Relaxed structures from a DFT study of Ni on Hf's site in HfO2 (P21/c)

They can include metastable forms, forms that only their symmetry keeps from distorting, and reference structures, such as a clean host or a free molecule. Many lattices were held, and may come from another functional.

A supercell with the defect (23 Hf, 1 Ni and 48 O atoms, charge -2, net moment 2 μB), relaxed in r2SCAN:
72
Lattice="5.95 -5.1583 -5.2013 5.95 5.1583 -5.2013 9.3195 0 5.1823" pbc="T T T"
Ni 12.899 0.118 -8.714
O 11.162 1.344 -7.88
O 11.703 -1.365 -7.68
O 8.412 0.847 -6.979
O 13.545 0.858 -6.929
Hf 15.225 -0.222 -6.751
Hf 10.178 -0.207 -6.749
Hf 7.256 2.398 -6.273
Hf 7.267 -2.846 -6.246
O 8.984 -1.726 -6.022
O 14.08 -1.739 -6.015
O 9.006 3.418 -6.031
O 10.801 1.229 -5.31
O 15.884 1.256 -5.319
O 11.288 -1.263 -5.094
O 6.2 -1.225 -5.094
O 16.378 -1.248 -5.098
O 6.188 3.932 -5.134
O 7.96 -3.442 -4.393
O 7.998 1.733 -4.389
O 13.082 1.731 -4.387
Hf 9.648 -2.402 -4.144
Hf 14.824 -2.37 -4.131
Hf 9.726 2.807 -4.123
Hf 14.804 2.801 -4.139
Hf 6.832 0.224 -3.693
Hf 11.916 0.205 -3.699
Hf 17.011 0.224 -3.685
O 13.645 -0.861 -3.43
O 18.718 -0.856 -3.434
O 8.559 -0.839 -3.424
O 8.635 4.277 -3.399
O 10.362 -3.83 -2.723
O 5.276 1.322 -2.724
O 10.362 1.329 -2.723
O 15.436 1.337 -2.725
O 5.803 -1.328 -2.502
O 10.851 -1.328 -2.497
O 15.931 -1.342 -2.501
O 10.913 3.822 -2.495
O 12.653 -4.297 -1.81
O 2.504 0.84 -1.804
O 7.575 0.86 -1.793
O 12.67 0.867 -1.814
Hf 4.217 -0.234 -1.536
Hf 9.293 -0.215 -1.534
Hf 14.384 -0.225 -1.527
Hf 6.405 -2.831 -1.121
Hf 11.5 -2.794 -1.094
Hf 6.396 2.37 -1.088
Hf 11.52 2.371 -1.093
O 8.128 -1.719 -0.828
O 13.176 -1.678 -0.824
O 13.208 3.468 -0.826
O 14.892 -3.781 -0.281
O 4.845 1.24 -0.123
O 9.949 1.254 -0.14
O 15.018 1.261 -0.133
O 5.348 -1.252 0.094
O 10.424 -1.243 0.091
O 12.225 -3.433 0.799
O 7.151 1.717 0.81
O 12.266 1.727 0.785
Hf 14.005 -2.43 1.059
Hf 14.004 2.857 1.055
Hf 5.977 0.212 1.512
Hf 11.112 0.213 1.483
O 12.814 -0.878 1.764
O 7.705 -0.849 1.773
O 9.54 1.305 2.426
O 10.017 -1.33 2.671
Hf 8.464 -0.189 3.682

A supercell with the defect (47 Hf, 1 Ni and 96 O atoms, charge -2, net moment 2 μB), relaxed in r2SCAN:
144
Lattice="-4.2297 10.3166 -5.1886 -4.2297 -10.3166 -5.1886 -6.8102 0 10.3962" pbc="T T T"
Ni -7.461 0.121 -8.686
O -8.655 -1.37 -7.66
O -6.832 -4.295 -6.98
O -6.821 0.856 -6.892
Hf -10.163 -0.199 -6.733
Hf -8.004 -2.792 -6.278
Hf -8.002 2.337 -6.296
O -6.28 -1.741 -5.989
O -6.28 3.44 -6.002
O -4.617 -8.946 -5.438
O -4.48 -3.902 -5.297
O -9.569 1.248 -5.273
O -4.467 1.257 -5.292
O -4.478 6.408 -5.299
O -9.064 -1.246 -5.07
O -7.267 -3.437 -4.362
O -7.283 1.745 -4.351
O -7.257 6.893 -4.37
Hf -5.5 -7.584 -4.106
Hf -10.632 -2.364 -4.114
Hf -5.548 -2.363 -4.108
Hf -5.553 2.791 -4.114
Hf -5.5 8.007 -4.115
Hf -8.411 -4.956 -3.665
Hf -3.347 -4.941 -3.675
Hf -8.436 0.221 -3.666
Hf -3.342 0.216 -3.673
Hf -8.422 5.387 -3.676
Hf -3.341 5.379 -3.677
O -6.703 -6.03 -3.395
O -11.789 -0.857 -3.403
O -6.715 -0.848 -3.405
O -6.711 4.309 -3.406
O -4.967 -8.965 -2.658
O -9.991 -3.833 -2.701
O -4.909 -3.828 -2.7
O -10.001 1.333 -2.685
O -4.926 1.327 -2.705
O -4.909 6.473 -2.712
O -4.387 -6.478 -2.485
O -9.499 -1.334 -2.476
O -4.42 -1.33 -2.483
O -9.5 3.828 -2.474
O -4.417 3.823 -2.485
O -7.693 -4.313 -1.769
O -2.605 -4.294 -1.779
O -12.78 0.841 -1.782
O -7.708 0.847 -1.761
O -2.634 0.852 -1.789
O -7.697 6.008 -1.774
Hf -5.965 -5.385 -1.52
Hf -11.071 -0.223 -1.5
Hf -5.98 -0.212 -1.511
Hf -5.972 4.945 -1.517
Hf -8.865 -2.803 -1.071
Hf -3.76 -2.788 -1.066
Hf -8.874 2.367 -1.058
Hf -3.766 2.367 -1.072
Hf -8.851 7.524 -1.067
O -7.141 -6.882 -0.802
O -12.213 -1.744 -0.812
O -7.141 -1.735 -0.812
O -2.078 -1.694 -0.808
O -7.146 3.432 -0.81
O -2.096 3.478 -0.802
O -7.135 8.589 -0.811
O -10.413 -3.928 -0.103
O -5.337 -3.904 -0.104
O -10.43 1.238 -0.092
O -5.349 1.252 -0.107
O -10.427 6.404 -0.095
O -5.333 6.407 -0.111
O -9.928 -6.416 0.126
O -4.845 -6.398 0.114
O -9.919 -1.256 0.118
O -4.852 -1.244 0.115
O -9.94 3.9 0.124
O -4.855 3.913 0.116
O -8.12 -8.588 0.819
O -13.216 -3.438 0.825
O -8.128 -3.438 0.83
O -13.263 1.716 0.836
O -8.13 1.725 0.827
O -3.056 1.734 0.821
O -8.126 6.877 0.823
Hf -6.397 -7.519 1.086
Hf -11.501 -2.354 1.102
Hf -6.407 -2.369 1.086
Hf -11.578 2.749 1.091
Hf -6.411 2.795 1.084
Hf -9.298 -4.954 1.537
Hf -9.301 0.209 1.532
Hf -4.198 0.218 1.522
Hf -9.31 5.366 1.535
O -7.571 -6.015 1.797
O -12.585 -0.878 1.82
O -2.495 -0.853 1.784
O -7.564 -0.848 1.782
O -12.658 4.324 1.798
O -7.578 4.304 1.788
O -10.854 -3.831 2.504
O -5.765 -3.83 2.494
O -10.847 1.328 2.509
O -5.77 1.33 2.487
O -10.863 6.499 2.503
O -10.371 -6.5 2.726
O -10.303 -1.336 2.727
O -5.274 -1.335 2.709
O -10.368 3.831 2.73
O -5.277 3.826 2.713
O -10.35 8.992 2.694
O -8.556 -4.309 3.428
O -3.478 0.841 3.42
O -8.547 0.859 3.42
O -8.566 6.011 3.422
Hf -11.929 -5.387 3.701
Hf -6.84 -5.388 3.698
Hf -11.951 -0.221 3.672
Hf -6.833 -0.216 3.678
Hf -11.926 4.945 3.695
Hf -6.849 4.947 3.682
Hf -9.722 -2.793 4.126
Hf -9.726 2.364 4.125
Hf -4.624 2.359 4.114
Hf -9.74 7.561 4.14
Hf -9.741 -8.009 4.173
O -8.011 -6.89 4.391
O -7.992 -1.727 4.386
O -7.998 3.431 4.389
O -6.188 1.247 5.075
O -10.794 -6.386 5.318
O -10.792 -1.251 5.318
O -5.696 -1.251 5.3
O -10.788 3.91 5.32
O -10.81 9.079 5.269
O -8.987 -3.426 6.022
O -8.979 1.722 6.017
Hf -7.268 -2.354 6.286
Hf -7.258 2.791 6.288
Hf -5.053 0.214 6.705
O -8.434 -0.854 6.985
O -8.433 4.297 6.987
O -6.609 1.308 7.647
Hf -7.679 -0.192 8.903

A supercell with the defect (23 Hf, 1 Ni and 48 O atoms, charge -2, net moment 2 μB), relaxed in HSE06:
72
Lattice="5.9533 -5.1465 -5.1997 5.9533 5.1465 -5.1997 9.3196 0 5.1751" pbc="T T T"
Ni 12.905 0.117 -8.714
O 11.17 1.341 -7.876
O 11.692 -1.366 -7.673
O 8.42 0.856 -6.989
O 13.561 0.87 -6.937
Hf 15.228 -0.222 -6.75
Hf 10.178 -0.207 -6.748
Hf 7.258 2.391 -6.267
Hf 7.27 -2.838 -6.243
O 8.977 -1.709 -6.008
O 14.073 -1.723 -6
O 9 3.419 -6.015
O 10.812 1.225 -5.309
O 15.895 1.254 -5.32
O 11.282 -1.264 -5.09
O 6.194 -1.224 -5.089
O 16.372 -1.249 -5.097
O 6.179 3.917 -5.132
O 7.972 -3.442 -4.408
O 8.008 1.714 -4.401
O 13.091 1.715 -4.396
Hf 9.65 -2.397 -4.146
Hf 14.823 -2.366 -4.134
Hf 9.727 2.798 -4.123
Hf 14.804 2.793 -4.14
Hf 6.834 0.221 -3.689
Hf 11.919 0.203 -3.697
Hf 17.014 0.222 -3.686
O 8.552 -0.851 -3.409
O 13.638 -0.873 -3.416
O 18.713 -0.866 -3.426
O 8.631 4.25 -3.384
O 10.37 -3.824 -2.725
O 5.282 1.313 -2.724
O 10.37 1.323 -2.724
O 15.444 1.331 -2.728
O 5.795 -1.325 -2.498
O 10.844 -1.324 -2.494
O 15.925 -1.337 -2.503
O 10.91 3.814 -2.492
O 12.661 -4.277 -1.824
O 2.51 0.849 -1.814
O 7.583 0.87 -1.806
O 12.678 0.875 -1.826
Hf 4.214 -0.236 -1.536
Hf 9.291 -0.216 -1.536
Hf 14.382 -0.225 -1.53
Hf 6.408 -2.827 -1.119
Hf 11.502 -2.788 -1.094
Hf 6.396 2.363 -1.086
Hf 11.521 2.364 -1.092
O 8.118 -1.703 -0.814
O 13.169 -1.664 -0.813
O 13.199 3.471 -0.815
O 14.898 -3.77 -0.289
O 4.85 1.237 -0.125
O 9.955 1.251 -0.143
O 15.026 1.258 -0.137
O 5.338 -1.252 0.097
O 10.417 -1.243 0.091
O 12.232 -3.438 0.784
O 7.157 1.699 0.795
O 12.272 1.71 0.771
Hf 13.999 2.847 1.049
Hf 14.003 -2.425 1.053
Hf 5.976 0.209 1.513
Hf 11.111 0.21 1.483
O 7.696 -0.86 1.784
O 12.805 -0.889 1.773
O 9.545 1.3 2.421
O 10.008 -1.327 2.669
Hf 8.458 -0.19 3.675

A supercell with the defect (23 Hf, 1 Ni and 48 O atoms, charge -2, net moment 2 μB), relaxed in PBEsol:
72
Lattice="5.9388 -5.1564 -5.1834 5.9388 5.1564 -5.1834 9.2859 0 5.1461" pbc="T T T"
Ni 12.873 0.13 -8.657
O 11.134 1.341 -7.846
O 11.69 -1.362 -7.666
O 8.387 0.828 -6.937
O 13.503 0.838 -6.884
Hf 10.16 -0.216 -6.726
Hf 15.195 -0.23 -6.733
Hf 7.242 -2.854 -6.221
Hf 7.233 2.392 -6.249
O 14.055 -1.76 -6.019
O 8.967 -1.746 -6.013
O 8.991 3.399 -6.027
O 10.764 1.227 -5.287
O 15.835 1.251 -5.301
O 11.262 -1.261 -5.091
O 6.192 -1.226 -5.084
O 16.34 -1.246 -5.101
O 6.18 3.929 -5.125
O 7.928 -3.435 -4.356
O 13.037 1.748 -4.365
O 7.968 1.75 -4.359
Hf 9.625 -2.398 -4.131
Hf 14.788 -2.366 -4.129
Hf 9.703 2.812 -4.115
Hf 14.768 2.804 -4.136
Hf 6.807 0.229 -3.682
Hf 11.878 0.21 -3.694
Hf 16.958 0.227 -3.683
O 8.542 -0.822 -3.432
O 13.616 -0.843 -3.446
O 18.671 -0.846 -3.449
O 8.616 4.301 -3.412
O 10.326 -3.828 -2.71
O 5.254 1.327 -2.706
O 10.326 1.33 -2.712
O 15.387 1.339 -2.719
O 5.79 -1.331 -2.505
O 10.822 -1.334 -2.508
O 15.891 -1.346 -2.514
O 10.882 3.817 -2.505
O 12.606 -4.316 -1.799
O 2.489 0.822 -1.784
O 7.542 0.839 -1.776
O 12.625 0.848 -1.806
Hf 4.208 -0.239 -1.533
Hf 9.27 -0.221 -1.538
Hf 14.346 -0.232 -1.537
Hf 6.376 -2.831 -1.119
Hf 11.459 -2.801 -1.1
Hf 6.371 2.363 -1.089
Hf 11.479 2.362 -1.1
O 13.174 3.451 -0.853
O 8.109 -1.737 -0.848
O 13.141 -1.694 -0.849
O 14.837 -3.783 -0.292
O 4.822 1.237 -0.117
O 9.912 1.249 -0.14
O 14.965 1.255 -0.14
O 5.336 -1.251 0.08
O 10.397 -1.242 0.069
O 12.178 -3.417 0.798
O 7.117 1.734 0.815
O 12.221 1.74 0.78
Hf 13.967 -2.425 1.037
Hf 13.965 2.861 1.031
Hf 5.948 0.217 1.5
Hf 11.071 0.217 1.463
O 12.78 -0.862 1.725
O 7.684 -0.832 1.739
O 9.503 1.306 2.413
O 9.987 -1.332 2.636
Hf 8.437 -0.194 3.652
